Simulation summary

When C22H24Te4 (P-1) is calculated with rVV10, the ΔEf is -0.01 eV/atom.

Experiment gives Mn3Pt (Pm-3m) an ordered moment of 3 μB (for Mn, 77 K, neutron powder diffraction). We ran DFT (r2SCAN) on Mn₃Pt (Pm3̄n, #223) (↑↑↓) and found that its density of states within about 0.2 eV of the Fermi energy is 0.823 states/eV per atom, its spin polarization around the Fermi energy is -21.66 % and its maximum local spin moment is 3.431 Bohr magnetons.

We ran PET-MAD-S 1.6 (machine-learned potential) on Sc₄AsSb₂Bi (P2/m, #10) and found that its compression modulus is 68 GPa.

We ran DFT (r2SCAN) on RuRhNi₂Cu₈ (I4/mmm, #139) and found that its Debye temperature from elastic constants is 366.5 K.

We ran DFT (r2SCAN) on Ta2S5 (Cmmm) and found that its cell volume per atom is 24.6 Å^3/atom.

We ran DFT (PBEsol) on ScInAl2N4 (C2/m) and found that its minimum optical phonon frequency ω_min at the Γ point (imaginary modes negative) is 163.8 cm-1, its mean clamped-ion dielectric constant is 7.522 and its direction-averaged n(0) is 2.743.

When Ti₂Ru (P3̄m1, #164) is calculated with vdW-DF, the density of states within about 0.2 eV of the Fermi energy is 0.966 states/eV per atom, the spin polarization around the Fermi energy is -3.73 % and the maximum local spin moment is 0.899 Bohr magnetons.

We ran DFT (LDA) on BaSrLaBiO6 (Cm) and found that its electron effective mass is 0.50 m0.

When VRuCrPt (Pmmm, #47) is calculated with MACE-MPA-0 (machine-learned potential) (remark: without LO-TO splitting), the top zone-centre optical mode is 200 cm-1.

We ran hybrid DFT (HSE06) on C₁₂H₁₂Br₁₂ (P1̄, #2) and found that its calculated lowest direct bandgap is 4.337 eV.

We ran r2SCAN+rVV10 on C₇H₄Br₂S (P2₁/m, #11) and found that its calculated lowest direct bandgap is 1.465 eV.

When C₃BrN (P2₁/m, #11) is calculated with r2SCAN+D3(BJ), the harmonic mean of the directional hole effective masses is 1.418 m0.

Experiment gives BaAlBO3F2 (P63/m) at ambient pressure a volume of 12.12 Å³/atom (diffraction). When BaAlBO₃F₂ (P6₃/m, #176) (at a pressure of 4 GPa) is calculated with DFT (r2SCAN), the cell volume per atom is 11.5 Å^3/atom.

We ran SG4 on Mo2P (I4/mcm) and found that its density of states within about 0.2 eV of the Fermi energy is 0.737 states/eV per atom.

As measured, unstrained AgGaTe2 (chalcopyrite, I-42d) has a band gap of 1.32 eV (298 K, direct). When AgGaTe2 (I-42d) (+0.5% uniaxial strain along [110]) is calculated with DFT (PBEsol), the calculated lowest direct bandgap is 0.264 eV.

Measurements on SnSe2 (phase not stated) find a smallest direct gap of 1.97 eV (single crystal, 77 K, allowed direct transitions, n-type, optical absorption). We ran HSEsol on SnSe₂ (tin diselenide) (R3̄m, #166) and found that its calculated lowest direct bandgap is 1.164 eV.